Computed values

MgI₂ in P4₂/nmc / rVV10 / bulk modulus K: 15 GPa
rock-salt HfN in Fm-3m / optB88-vdW / bulk modulus K: 276 GPa [expt.: bulk modulus 306 GPa (rock salt)]
AlAs in Pa-3 / DFT (PBEsol) / bulk modulus K: 72 GPa [expt.: AlAs (zincblende, F-43m): bulk modulus 74 GPa]
rock-salt CsF in Fm-3m / DFT (LDA) / bulk modulus K: 34 GPa [expt.: bulk modulus 23.89 GPa (NaCl structure, 298 K, from single-crystal elastic constants)]
CsSrAl₇Ge in P4mm / PET-OMat-S (machine-learned potential) / bulk modulus K: 43 GPa
antiperovskite Rb₃AuO in Pm-3m / DFT (PBEsol) / bulk modulus K: 18 GPa
Au2CuSn3 in P63/mmc / PET-MAD-S 1.6 (machine-learned potential) / bulk modulus K: 81 GPa
face-centered cubic Zr / DFT (r2SCAN) / bulk modulus K: 90 GPa [expt.: Zr (alpha (hcp), P63/mmc): bulk modulus 93.55 GPa (hydrostatic synchrotron XRD in diamond anvil cell)]
rutile VO₂ in P4₂/mnm / DFT (PBE) / bulk modulus K: 226 GPa [expt.: VO2 (monoclinic M1, P21/c): bulk modulus 194 GPa (single crystal, 300 K, single-crystal XRD equation of state)]
pyrite-type TiO₂ in Pa-3 / vdW-DF-C09 / bulk modulus K: 269 GPa [expt.: TiO2 (rutile, P42/mnm): bulk modulus 215.5 GPa (adiabatic, ultrasonic)]
SnW₂O₈ in Cmmm / CHGNet 0.3.0 (machine-learned potential) / bulk modulus K: 236 GPa
ordered In₀.₅Ga₀.₅AlO₃ in P-3m1 / DFT (PBEsol) / bulk modulus K: 197 GPa
ordered Hf₀.₇₅Ti₀.₂₅N in Pm-3m / revPBE / bulk modulus K: 260 GPa
Al2AsSb in R3m / DFT (PBEsol) / bulk modulus K: 61 GPa
GaP in P-6m2 / GFN1-xTB (tight binding) / bulk modulus K: 74 GPa [expt.: GaP (zincblende, F-43m): bulk modulus 90 GPa (300 K)]
CsCl-type CdAg, lattice parameters set to MgAg values / DFT (LDA) / bulk modulus K: 133 GPa
cubic GeTe / DFT (r2SCAN) / bulk modulus K: 53 GPa [expt.: GeTe (rhombohedral, R3m): bulk modulus 38.7 GPa (ceramic, 300 K, derived from ultrasonic sound velocities)]
LaSi₂TaO₈ in I-4m2 / SevenNet-0 (machine-learned potential) / bulk modulus K: 182 GPa
Ge₂Si in P3m1 / GFN1-xTB (tight binding) / bulk modulus K: 74 GPa
ordered SrHf₀.₅Ti₀.₅O₃ in Amm2 / MACE-MPA-0 (machine-learned potential) / bulk modulus K: 134 GPa
RuFeTe₄ in P2/m / MACE-MPA-0 (machine-learned potential) / bulk modulus K: 92 GPa
Ru3Sn2 in R-3m / PET-OMat-S (machine-learned potential) / bulk modulus K: 152 GPa
ordered In₀.₇₅Ga₀.₂₅Te₀.₂₅Se₀.₇₅ in P3m1 / PET-MAD-S 1.6+D3(BJ) (machine-learned potential) / bulk modulus K: 28 GPa
ZrIn3 in Pm-3m / r2SCAN+rVV10 / bulk modulus K: 85 GPa